We ran r²SCAN+rVV10 on NaTlCl₂ [Cmcm, No. 63] and found that its volume is 26 Å³/atom.
When SbTe [P3̄m1, No. 164] is calculated with vdW-DF-cx, the volume is 32 Å³/atom.
When BeSiN₂ [P4̄m2, No. 115] is calculated with hybrid DFT (HSE06), the volume is 8 Å³/atom. In experiments on BeSiN2 (Pna21), the volume is 8.36 Å³/atom (diffraction).
We ran DFT (r2SCAN) on Ni₂MnIn [I4/mmm, No. 139] and found that its volume is 14 Å³/atom. When Ni2MnIn (Fm-3m) is measured, the volume is 14.01 Å³/atom (diffraction).
When SrAuN [C2/m, No. 12] is calculated with DFT (r2SCAN), the volume is 22 Å³/atom.
We ran DFT (r2SCAN) on SrTiN2 [P4/nmm] and found that its volume is 14 Å³/atom.
We ran DFT-PBE on CsRaI₃ [Pnma, No. 62] and found that its volume is 60 Å³/atom.
We ran DFT (r2SCAN) on Ti₂Fe₂H [Pmma, No. 51] and found that its volume is 11 Å³/atom.
When Mg₃Pb [Pm3̄m, No. 221] is calculated with DFT (r2SCAN), the volume is 23 Å³/atom.
When NbSeBr₃ [C2/c, No. 15] is calculated with r²SCAN+rVV10, the volume is 29 Å³/atom. Experimentally, NbSeBr3 (P2/c) has a volume of 28.31 Å³/atom (293 K, diffraction).
When LuBi₂O₄I [P4/mmm, No. 123] is calculated with optB86b-vdW, the volume is 18 Å³/atom. When LuBi2O4I (P4/mmm) is measured, the volume is 17.89 Å³/atom (diffraction).
We ran DFT (r2SCAN) on Na3Sr2IrO6 [C2/m] and found that its volume is 14 Å³/atom.